Simulation summary

formula  space group  case  method  remark  result  expt.
Be$_{12}$V  I4/mmm  -  DFT (r2SCAN)  -  crystallographic density D$_{x}$ 2.449 g/cm^3; average nearest-neighbor distance ⟨d$_{NN}$⟩ 2.147 angstrom; unit cell dimension a 7.220 angstrom; c 4.138 angstrom; average nearest-neighbor distance at the 20-coordinate V site 2.635 angstrom  density = 2.35 g/cm³, a = 7.278, c = 4.212 Å
Sr3PtAl2InSi2  Amm2  -  DFT (r2SCAN)  -  crystallographic density D$_{x}$ 5.422 g/cm^3; average nearest-neighbor distance ⟨d$_{NN}$⟩ 2.890 angstrom; unit cell dimension a 4.563 angstrom; b 12.40 angstrom; c 7.390 angstrom; average nearest-neighbor distance at the 9-coordinate Si site 3.059 angstrom  -
Se$_{2}$Si  P6$_{3}$/mmc  -  rVV10  -  crystallographic density D$_{x}$ 4.801 g/cm^3; average nearest-neighbor distance ⟨d$_{NN}$⟩ 2.609 angstrom; unit cell dimension a 3.573 angstrom; c 11.64 angstrom; shortest interatomic distance involving Si 2.609 angstrom  Se2Si (Ibam): density = 3.65 g/cm³
C$_{4}$Nb$_{2}$TaW  R3m  R3m-ordered, unlike-pair fraction 10%  DFT (r2SCAN)  -  crystallographic density D$_{x}$ 11.30 g/cm^3; average nearest-neighbor distance ⟨d$_{NN}$⟩ 2.209 angstrom; unit cell dimension a 3.147 angstrom; c 61.54 angstrom  -
K$_{3}$O$_{4}$Rh  I4/mmm  -  DFT (r2SCAN)  -  crystallographic density D$_{x}$ 3.396 g/cm^3; average nearest-neighbor distance ⟨d$_{NN}$⟩ 2.197 angstrom; unit cell dimension a 6.304 angstrom; c 6.993 angstrom; mean distance between the K site and its first-shell neighbors 2.807 angstrom  -
CaScSn6  P4/mmm  -  DFT (r2SCAN)  -  crystallographic density D$_{x}$ 6.503 g/cm^3; average nearest-neighbor distance ⟨d$_{NN}$⟩ 3.257 angstrom; unit cell dimension a 4.688 angstrom; c 9.263 angstrom; average nearest-neighbor distance at the 12-coordinate Sn site 3.302 angstrom  -
CoLaSn$_{4}$  Cmcm  -  DFT (r2SCAN)  -  crystallographic density D$_{x}$ 7.876 g/cm^3; average nearest-neighbor distance ⟨d$_{NN}$⟩ 2.795 angstrom; unit cell dimension a 4.432 angstrom; b 18.27 angstrom; c 7.007 angstrom; mean distance between the Sn site and its first-shell neighbors 3.103 angstrom  -
OTe$_{5}$Y$_{4}$  C2/m  -  DFT-PBEsol  -  crystallographic density D$_{x}$ 4.758 g/cm^3; average nearest-neighbor distance ⟨d$_{NN}$⟩ 2.627 angstrom; unit cell dimension a 16.61 angstrom; b 4.281 angstrom; c 10.35 angstrom; angle β between the conventional lattice vectors a and c 106.7 deg  -
V4Nb2MoWS16  Amm2  -  rVV10  -  crystallographic density D$_{x}$ 4.385 g/cm^3; average nearest-neighbor distance ⟨d$_{NN}$⟩ 2.420 angstrom; unit cell dimension a 12.15 angstrom; b 6.519 angstrom; c 11.30 angstrom; average nearest-neighbor distance at the 3-coordinate S site 2.428 angstrom  -
Cu2HgSiSeTe3  Cc  -  DFT (r2SCAN)  -  crystallographic density D$_{x}$ 6.276 g/cm^3; average nearest-neighbor distance ⟨d$_{NN}$⟩ 2.497 angstrom; unit cell dimension a 12.01 angstrom; b 8.395 angstrom; c 8.583 angstrom; angle β between the conventional lattice vectors a and c 90.20 deg  -
Ir$_{4}$NiRu$_{5}$  P4/mmm  -  DFT (r2SCAN)  -  crystallographic density D$_{x}$ 16.31 g/cm^3; average nearest-neighbor distance ⟨d$_{NN}$⟩ 2.651 angstrom; unit cell dimension a 2.690 angstrom; c 18.76 angstrom; average nearest-neighbor distance at the 12-coordinate Ru site 2.678 angstrom  -
Pt$_{7}$Ta  Fm$\bar{3}$m  -  DFT (r2SCAN)  -  crystallographic density D$_{x}$ 20.67 g/cm^3; average nearest-neighbor distance ⟨d$_{NN}$⟩ 2.800 angstrom; unit cell dimension a 7.921 angstrom; average nearest-neighbor distance at the 12-coordinate Pt site 2.800 angstrom  -
C4H6Se4  P21/c  -  r2SCAN+D3(BJ)  doubtful: the cell's symmetry or starting geometry may have kept it from a lower structure  crystallographic density D$_{x}$ 3.439 g/cm^3; unit cell dimension a 3.352 angstrom; b 12.66 angstrom; c 8.516 angstrom; angle β between the conventional lattice vectors a and c 98.87 deg  -
Ba$_{2}$O$_{9}$PbScTi$_{2}$  P$\bar{3}$m1  -  DFT (r2SCAN)  -  crystallographic density D$_{x}$ 6.454 g/cm^3; average nearest-neighbor distance ⟨d$_{NN}$⟩ 2.138 angstrom; unit cell dimension a 5.705 angstrom; c 6.996 angstrom; average nearest-neighbor distance at the 12-coordinate Pb site 2.840 angstrom  -
CuMg$_{4}$Pd$_{3}$  R$\bar{3}$m  -  DFT (r2SCAN)  -  crystallographic density D$_{x}$ 6.378 g/cm^3; average nearest-neighbor distance ⟨d$_{NN}$⟩ 2.717 angstrom; unit cell dimension a 4.452 angstrom; c 21.85 angstrom; average nearest-neighbor distance at the 14-coordinate Cu site 2.903 angstrom  -
AsNbO$_{10}$Ta$_{2}$  Cm  -  DFT-PBEsol  -  crystallographic density D$_{x}$ 6.440 g/cm^3; average nearest-neighbor distance ⟨d$_{NN}$⟩ 1.862 angstrom; unit cell dimension a 7.571 angstrom; b 7.430 angstrom; c 6.817 angstrom; angle β between the conventional lattice vectors a and c 111.9 deg  -
Ta3CoNi2Si3  P3m1  -  DFT (r2SCAN)  -  crystallographic density D$_{x}$ 9.812 g/cm^3; average nearest-neighbor distance ⟨d$_{NN}$⟩ 2.400 angstrom; unit cell dimension a 3.863 angstrom; c 10.52 angstrom; mean distance between the Ta site and its first-shell neighbors 2.610 angstrom  -
Nb3W2  C2/m  -  DFT (r2SCAN)  doubtful: two programs disagree under PBEsol  crystallographic density D$_{x}$ 12.63 g/cm^3  -
Au$_{5}$La  F$\bar{4}$3m  -  DFT (r2SCAN)  -  crystallographic density D$_{x}$ 15.25 g/cm^3; average nearest-neighbor distance ⟨d$_{NN}$⟩ 2.936 angstrom; unit cell dimension a 7.881 angstrom; mean distance between the Au site and its first-shell neighbors 2.993 angstrom  -
Co$_{6}$FePd  Cmmm  -  DFT-PBEsol  -  crystallographic density D$_{x}$ 9.626 g/cm^3; average nearest-neighbor distance ⟨d$_{NN}$⟩ 2.451 angstrom; unit cell dimension a 5.063 angstrom; b 13.92 angstrom; c 2.525 angstrom; average nearest-neighbor distance at the 12-coordinate Pd site 2.565 angstrom  -
Pb2SeTe  Imma  -  hybrid DFT (HSE06)  -  crystallographic density D$_{x}$ 8.063 g/cm^3; average nearest-neighbor distance ⟨d$_{NN}$⟩ 3.140 angstrom; unit cell dimension a 8.977 angstrom; b 12.69 angstrom; c 8.979 angstrom  -
ErPt$_{4}$Si$_{3}$Sr$_{2}$  P$\bar{4}$m2  -  DFT-PBEsol  -  crystallographic density D$_{x}$ 10.26 g/cm^3; average nearest-neighbor distance ⟨d$_{NN}$⟩ 2.642 angstrom; unit cell dimension a 4.298 angstrom; c 10.57 angstrom; mean distance between the Si site and its first-shell neighbors 2.645 angstrom  -
ordered Zr$_{0.5}$Ti$_{0.5}$Co  P4$_{2}$/mmc  -  DFT (r2SCAN)  -  crystallographic density D$_{x}$ 7.146 g/cm^3; average nearest-neighbor distance ⟨d$_{NN}$⟩ 2.648 angstrom; unit cell dimension a 6.215 angstrom; c 6.183 angstrom  -
AuNb$_{3}$  P4/nmm  -  DFT (r2SCAN)  -  crystallographic density D$_{x}$ 11.06 g/cm^3; average nearest-neighbor distance ⟨d$_{NN}$⟩ 2.837 angstrom; unit cell dimension a 3.357 angstrom; c 12.68 angstrom; average nearest-neighbor distance at the 14-coordinate Au site 3.029 angstrom  -
VFeCoGa  P4/nmm  -  DFT (r2SCAN)  doubtful: the cells may be in different spin or electronic states, so their differences needn't come from the stated change  crystallographic density D$_{x}$ 8.173 g/cm^3; average nearest-neighbor distance ⟨d$_{NN}$⟩ 2.472 angstrom  -
PtRuW$_{2}$  Pmmm  -  DFT (r2SCAN)  -  crystallographic density D$_{x}$ 18.30 g/cm^3; average nearest-neighbor distance ⟨d$_{NN}$⟩ 2.686 angstrom; unit cell dimension a 2.772 angstrom; b 3.924 angstrom; c 5.540 angstrom; average nearest-neighbor distance at the 12-coordinate Ru site 2.748 angstrom  -
Al$_{10}$AsIn$_{2}$P$_{7}$Sb$_{4}$  Cm  -  DFT (r2SCAN)  -  crystallographic density D$_{x}$ 3.628 g/cm^3; average nearest-neighbor distance ⟨d$_{NN}$⟩ 2.461 angstrom; unit cell dimension a 41.08 angstrom; b 4.091 angstrom; c 7.067 angstrom; angle β between the conventional lattice vectors a and c 99.90 deg  -
Al$_{6}$IrRhTa$_{4}$  P$\bar{3}$m1  -  DFT (r2SCAN)  -  crystallographic density D$_{x}$ 10.73 g/cm^3; average nearest-neighbor distance ⟨d$_{NN}$⟩ 2.621 angstrom; unit cell dimension a 5.137 angstrom; c 7.997 angstrom; average nearest-neighbor distance at the 16-coordinate Ta site 2.997 angstrom  -
NbAu6Ag  C2/m  -  DFT (r2SCAN)  -  crystallographic density D$_{x}$ 16.44 g/cm^3; average nearest-neighbor distance ⟨d$_{NN}$⟩ 2.864 angstrom; unit cell dimension a 9.057 angstrom; b 4.162 angstrom; c 8.354 angstrom; angle β between the conventional lattice vectors a and c 117.5 deg  -
C$_{8}$H$_{6}$N$_{2}$O$_{2}$Te$_{4}$  P$\bar{1}$  at 1.5 gigapascals  r2SCAN+D3(BJ)  -  crystallographic density D$_{x}$ 3.883 g/cm^3; average nearest-neighbor distance ⟨d$_{NN}$⟩ 1.367 angstrom; mean distance between the Te site and its first-shell neighbors 2.059 angstrom  -
Ga$_{3}$Ti  Pm$\bar{3}$m  -  DFT (r2SCAN)  -  crystallographic density D$_{x}$ 6.920 g/cm^3; average nearest-neighbor distance ⟨d$_{NN}$⟩ 2.794 angstrom; unit cell dimension a 3.951 angstrom; average nearest-neighbor distance at the 12-coordinate Ga site 2.794 angstrom  -
O$_{4}$PbSr$_{3}$  Pm$\bar{3}$m  -  DFT-PBEsol  -  crystallographic density D$_{x}$ 6.524 g/cm^3; average nearest-neighbor distance ⟨d$_{NN}$⟩ 2.571 angstrom; unit cell dimension a 5.142 angstrom; average nearest-neighbor distance at the 6-coordinate Pb site 2.571 angstrom  -